Calculated properties

formula & space group & functional & remark & formation energy [eV/atom] & observed \\
\hline
TiCs$_{2}$BrI$_{5}$ & I4mm, No. 107 & PET-MAD-S 1.6+D3(BJ) (machine-learned potential) & - & -1.64 & - \\
bismuth oxysulphide & I4/mmm, No. 139 & PBE+D3(BJ) & doubtful: it includes the strain energy of another functional's geometry & -1.10 & - \\
In2AlP3 & I-4m2 & DFT (PBEsol) & - & -0.33 & - \\
ZrHfBr$_{8}$ & P2, No. 3 & SCAN & doubtful: it includes the strain energy of another functional's geometry & -1.73 & - \\
GaAl$_{3}$As$_{4}$ & P$\bar{4}$3m, No. 215 & DFT (PBEsol) & doubtful: it includes the strain energy of another functional's geometry & -0.40 & - \\
In4Se3S & C2/m & r2SCAN+D3(BJ) & - & -0.68 & - \\
Co$_{4}$Ti$_{4}$Sb$_{3}$As & P$\bar{4}$3m, No. 215 & DFT (PBE) & - & -0.68 & - \\
O3-sodium cobalt oxide & - & DFT (r2SCAN) & doubtful: it includes the strain energy of another functional's geometry & -1.59 & - \\
Cd3HgS3Se & P3m1 & r2SCAN+D4 & doubtful: it includes the strain energy of another functional's geometry & -0.65 & - \\
lanthanum cobaltate & R$\bar{3}$c, No. 167 & DFT (LDA) & - & -2.67 & formation enthalpy -1232 kJ/mol (powder, 298.15 K, acid solution calorimetry) \\
barium aluminum tantalate & Fm$\bar{3}$m, No. 225 & DFT (PBEsol) & - & -3.12 & - \\
SnGeBi$_{4}$Te$_{8}$ & Cm, No. 8 & SevenNet-l3i5+D3(BJ) (machine-learned potential) & - & -0.23 & - \\